In4B4As3Bi5 (space group Pmm2) | DFT (PBEsol) | density 7.351 g/cm³ | mean distance to the nearest neighbour 2.394 Å | lattice constant a 3.569 Å | lattice constant b 3.883 Å | lattice constant c 28.89 Å | mean distance from the Bi site to its 2 nearest neighbours 2.356 Å
ordered WTe0.75S1.25, freestanding sheet, biaxial strain ε_∥ = +0.75% | PET-OMat-S (machine-learned potential) | energy relative to the unstrained cell 1.354 meV/atom | mean in-plane stress, positive in tension 0.856 N/m
Cd6SeTe5 (space group Cmmm) | PET-MAD-S 1.6 (machine-learned potential) | shear modulus (Hill average) 26.08 GPa | Young's modulus (Hill average) 66.77 GPa | Poisson's ratio (Hill average) 0.280 | longitudinal speed of sound in a polycrystal 3.486 km/s | transverse speed of sound in a polycrystal 1.927 km/s | elastic Debye temperature 212.0 K
ZrWO5 (space group I4mm), pressurized to 6 GPa | DFT-LDA | calculated band gap 1.32 eV
SrCaZr2O6 (space group Imm2) | DFT (PBEsol) | mean electron mass 0.71 electron masses
Ca3AsCl3 (space group Pm-3m) | DFT-LDA | mean electronic relative permittivity 4.834 | long-wavelength refractive index (mean over directions) 2.199 | birefringence (extraordinary less ordinary index) 0.000
Cs5Sr2Bi3 (space group I4/mmm) | PET-OMat-S (machine-learned potential) | elastic constant C44 6.21 GPa | Poisson's ratio (Hill average) 0.264 | longitudinal speed of sound in a polycrystal 2.159 km/s | transverse speed of sound in a polycrystal 1.223 km/s | elastic Debye temperature 107.8 K
Ba2NbSnO6 (space group P4/mmm), pressurized to 5 GPa | r2SCAN meta-GGA | calculated band gap 0.00 eV
NaAuO (space group P4/mmm) | SevenNet-l3i5 (machine-learned potential) | volume 16.0 Å³ per atom
TiMo (space group R-3m) | DFT (PBEsol) | density of states within about 0.2 eV of the Fermi level 1.235 states/eV per atom | mean Fermi velocity 4.168 10⁵ m/s | energy relative to the Cmmm structure 267.9 meV/atom
In3Al3N4Sb2 (space group P3m1) | r2SCAN+D3(BJ) | density of states within about 0.4 eV of the Fermi level 0.188 states/eV per atom
Mg3SSeTe (space group P3m1) | DFT (PBEsol) | hole mass (harmonic mean over directions) 0.450 m_e | shear modulus (Hill average) 14.42 GPa | Young's modulus (Hill average) 39.10 GPa | elastic constant C11 69.35 GPa | elastic constant C12 34.67 GPa
wurtzite CuI (space group P63mc), +1% uniaxial strain along [0001] | DFT (PBE) (remark: without LO-TO splitting) | top optical phonon 133 cm⁻¹ [experiment: unstrained CuI (zinc blende (gamma), F-43m): highest zone-centre phonon = 133.3 cm⁻¹ (single crystal, 10 K, first-order Raman scattering)]
L10 MnGa, FM ordering | DFT (PBEsol) | lattice constant a 2.672 Å | lattice constant c 3.575 Å | density 8.110 g/cm³ | mean distance to the nearest neighbour 2.601 Å
SnSSe (space group P3m1), -1.2% uniaxial strain along [1-100] | PBE0@PBE | calculated band gap 1.79 eV [experiment: SnSSe (alloy, P-3m1): band gap = 1.59 eV (nanostructure, diffuse reflectance)]
Li2In3Sn2Pb (space group Pmmm), +1.5% biaxial strain in the (001) plane, other dimensions held | DFT (PBE) | density of states at the Fermi level 0.477 states/eV per atom | mean in-plane stress, positive in tension 1.107 GPa